{"compound": "Co3Pd5", "space_group": "P4/mmm", "system": "+3% biaxial strain in the (001) plane, other dimensions held", "method": "GGA-PBEsol", "electronic DOS in a window of about ±0.2 eV centered on the Fermi energy [states/eV per atom]": 1.177, "electron spin polarization in an energy window around EF [%]": -74.76, "max. atomic spin moment ms [μ_B]": 2.036, "E_MAE (easy axis > 0) [meV per atom]": -0.084, "E_MCA/V (easy axis positive) [MJ/m³]": -0.959, "orbital contribution to the magnetic moment of the most magnetic element [μ_B]": 0.113}
{"compound": "Ba6SnO8", "space_group": "Fm-3m", "system": "on the lattice of Sr6SnO8", "method": "N12", "calculated bandgap energy [eV]": 1.68}
{"compound": "Fe2Au6Li", "space_group": "C2/m", "system": "on the lattice of Fe2Au6Cu", "method": "r²SCAN", "electronic DOS in a window of about ±0.2 eV centered on the Fermi energy [states/eV per atom]": 0.559, "electron spin polarization in an energy window around EF [%]": -60.76, "max. atomic spin moment ms [μ_B]": 3.470}
{"compound": "Lu3AlO (lutetium aluminum oxide)", "space_group": "Pm-3m, no. 221", "method": "r²SCAN", "Hill-averaged Poisson ratio": 0.264, "polycrystalline longitudinal elastic wave velocity vl [km s⁻¹]": 4.164, "vt (polycrystal) [km s⁻¹]": 2.356, "elastic Debye temperature θD [K]": 290.9}
{"compound": "Rb2Li2RhO4 (rubidium lithium rhodium oxide)", "space_group": "C2/m, no. 12", "method": "GGA-PBEsol", "atomic volume [Å3/atom]": 12.6}
{"compound": "Ca3GeSe4", "space_group": "P4/mmm, no. 123", "system": "in the unit cell of Ca3SnSe4", "method": "MACE-MPA-0 (machine-learned potential)", "elastic stiffness coefficient c44 [GPa]": 23.01, "Hill-averaged Poisson ratio": 0.217, "polycrystalline longitudinal elastic wave velocity vl [km s⁻¹]": 4.552, "vt (polycrystal) [km s⁻¹]": 2.736, "elastic Debye temperature θD [K]": 300.2}
{"compound": "Sr2Co3Sb4", "space_group": "P-4m2", "method": "HSE", "remark": "doubtful: it includes the strain energy of another functional's geometry", "heat of formation [eV per atom]": -0.42}
{"compound": "BaPt2As (barium platinum arsenide)", "space_group": "I-42d, no. 122", "method": "PET-OMat-S (machine-learned potential)", "remark": "without LO-TO splitting", "highest-frequency Γ mode without LO–TO splitting [cm-1]": 305}
{"compound": "ordered In0.5Ga1.5O3", "space_group": "Cm, no. 8", "experiment": "In0.5Ga1.5O3 (alloy, monoclinic beta-Ga2O3 type (dominant), C2/m): band gap 4.55 eV (film)", "method": "HSE", "calculated smallest valence-to-conduction band gap at the same k-point [eV]": 3.544}
{"compound": "Ir6Al5Si", "space_group": "Cmmm", "system": "on the lattice of Co6Al5Si", "method": "GGA-PBEsol", "electronic DOS in a window of about ±0.4 eV centered on the Fermi energy [states/eV per atom]": 0.491}
{"compound": "B6Bi", "space_group": "R-3m, no. 166", "method": "PBEsol+D3(BJ)", "atomic volume [Å3/atom]": 10.4}
{"compound": "AuZn2Pb intermetallic", "space_group": "P4/mmm, no. 123", "method": "TASK", "optical reflectance for 589 nm light [%]": 85.06, "index of refraction at 589 nm": 1.582, "extinction coefficient κ (λ = 589 nm)": 5.973, "index of refraction at 193 nm": 0.735, "extinction coefficient κ (λ = 193 nm)": 1.760}